{"compound": "AgGaSeTe", "space_group": "P3m1", "system": "-0.8% uniaxial strain along [0001]", "method": "DFT (PBEsol)", "density of electronic states g(E) within roughly 0.2 eV on either side of the Fermi level [states/eV per atom]": 0.364, "average vF [10⁵ m/s]": 6.441, "uniaxial tensile stress (negative in compression) [GPa]": -0.510}
{"compound": "cuprous chromite", "space_group": "No. 12", "system": "+1% biaxial strain in the (001) plane, other dimensions held", "method": "PET-OMat-S (machine-learned potential)", "remark": "doubtful", "energy relative to the unstrained structure [meV per atom]": 1.936, "mean in-plane stress σ∥ (positive = tensile) [GPa]": 2.683}
{"compound": "silver aluminate", "space_group": "No. 194", "method": "DFT (PBEsol)", "atomic volume [Å³/atom]": 11.0, "expt.": "volume = 11.09 Å³/atom (diffraction)"}
{"compound": "NaScZn4N4", "space_group": "No. 10", "method": "PW91", "theoretical min. direct gap [eV]": 0.938}
{"compound": "V3Mn3Sn2", "space_group": "Pm", "system": "at 7.5 GPa", "method": "DFT (PBEsol)", "maximum first-shell bond length around vanadium [Å]": 3.075, "ΔV/V0 [%]": -4.715}
{"compound": "cesium peroxide", "space_group": "No. 189", "method": "HSE06@PBE", "theoretical min. direct gap [eV]": 3.808}
{"compound": "InScAl2O6", "space_group": "No. 121", "method": "DFT (PBE)", "directional harmonic mean hole mass ⟨1/mh*⟩⁻¹ [m₀]": 0.985}
{"compound": "SnGeSeTe", "space_group": "No. 31", "system": "-0.75% uniaxial strain along [100]", "method": "rev-vdW-DF2", "energy relative to the unstrained structure [meV per atom]": 0.247, "uniaxial tensile stress (negative in compression) [GPa]": -0.352}